BaIn2O4 (space group No. 227) by PBE => computed smallest valence-to-conduction band separation at the same k-point 1.80 eV; vs experiment: BaIn2O4 (monoclinic, P21/c): band gap = 2.8 eV (powder, diffuse reflectance)
Li2MnTiO4 (space group No. 5) by r²SCAN+U => computed Eg 0.9 eV
Li2La2CS2 (space group No. 166) by PBE => computed smallest valence-to-conduction band separation at the same k-point 0.29 eV
NaFe3Ge2O8 (space group No. 53) by r²SCAN+U => volumetric mass density 5.14 g/cm^3, energy above the lowest-energy combination of other phases 22 meV per atom
Li3UO4 (space group No. 139) by r2SCAN => bulk modulus 104 GPa
Ba2ScPuO6 (space group No. 225) by r2SCAN (remark: the magnetic order is undecided) => highest magnetic moment on any atom 2.77 μ_B, saturation magnetic polarisation Js 0.23 T, energy gain of the FM state over the most stable alternative spin configuration 1 meV per magnetic atom
Cs4ZnSbCl3 (space group No. 129) by r²SCAN+rVV10 => net magnetization 0.0 μ_B/atom
orthorhombic perovskite iron(II) titanate by r²SCANh => computed Eg 1.0 eV
CaMgSn2P4 (space group No. 82) by r²SCANh => mean atomic volume 27 A^3/atom
LiMn2Zn2P3 (space group P3m1) by r²SCAN+rVV10 => computed Eg 0.6 eV
potassium yttrium tetrafluoride (space group No. 141) by PBE => computed Eg 7.0 eV
Y3Al2C3N (space group No. 160) by PBEsol => volumetric mass density 4.95 g/cm^3, Fermi-level density of states 0.21 per eV per atom
OsAl (space group P4/nmm) by r2SCAN => volumetric mass density 13.01 g/cm^3, E_coh 6.07 eV/atom, Fermi-level density of states 0.71 per eV per atom; vs experiment: OsAl (Pm-3m): density = 13.288 g/cm³ (X-ray)
chromium antimony triselenide (space group No. 62) by HSE06 => computed smallest valence-to-conduction band separation at the same k-point 1.53 eV
PbIn6I10 (space group No. 163) by r²SCAN+rVV10 => mean atomic volume 37 A^3/atom
GdScTa2B6 (space group No. 38) by r2SCAN => highest magnetic moment on any atom 7.03 μ_B, saturation magnetic polarisation Js 0.00 T, absolute DOS spin polarization at EF 0.0 %, energy gain of the FM state over the most stable alternative spin configuration -6 meV per magnetic atom
ZnCoAl4O8 (space group No. 216) by r²SCAN+U => enthalpy of formation -2.9 eV/atom
rubidium lithium molybdate (space group No. 82) by r2SCAN => net magnetization 0.0 μ_B/atom
LuCoSi (space group No. 186) by r2SCAN => net magnetization 0.0 μ_B/atom
Rb3BO3 (space group P21/m), no spin by PBE => volumetric mass density 3.52 g/cm^3, E_coh 4.39 eV/atom
L21 Co2FeAl by PBE => net magnetization 1.2 μ_B/atom; vs experiment: saturation moment per atom = 1.24 μB (Heusler)
LiMnF3 (space group No. 1) by r2SCAN => computed smallest valence-to-conduction band separation at the same k-point 3.33 eV
Zn3FeSe3S (space group Pmm2) by HSE06 => mean atomic volume 23 A^3/atom
Ti2WC3 (space group Immm) by r2SCAN => mean atomic volume 10 A^3/atom
MgRh2H6 (space group I4/mmm), compare: mixture by RPBE against the same mixture => E_RPBE(compound) − E_RPBE(competing-phase mixture) 80 meV per atom
ZrGeO4 (space group I41/a) by GW (G₀W₀@r²SCAN) => computed Eg 6.3 eV
Ca2Ni3F12 (space group No. 148) by r²SCAN+U (remark: the magnetic order is undecided) => highest magnetic moment on any atom 1.75 μ_B, saturation magnetic polarisation Js 0.21 T, energy gain of the FM state over the most stable alternative spin configuration 0.0 meV per magnetic atom
Pt8Ga3Ge (space group No. 6) by r2SCAN => enthalpy of formation -0.5 eV/atom
LaPt2 (space group No. 65) by PBE => enthalpy of formation -1.0 eV/atom
Li9Fe5O14 (space group C2/m) by r²SCAN+U => volumetric mass density 3.88 g/cm^3, energy above the lowest-energy combination of other phases 17 meV per atom
KAsO2 (space group Pbcm) by r²SCAN+rVV10 => volumetric mass density 3.50 g/cm^3, energy above the lowest-energy combination of other phases -53 meV per atom, E_coh 4.13 eV/atom
Ba2ZnB6O12 (space group No. 148) by G0W0 with the Bethe-Salpeter equation (from r²SCAN) => lowest G₀W₀-BSE excitation energy at Q = 0 7.22 eV, computed excitonic binding energy entering the optical bandgap 1.27 eV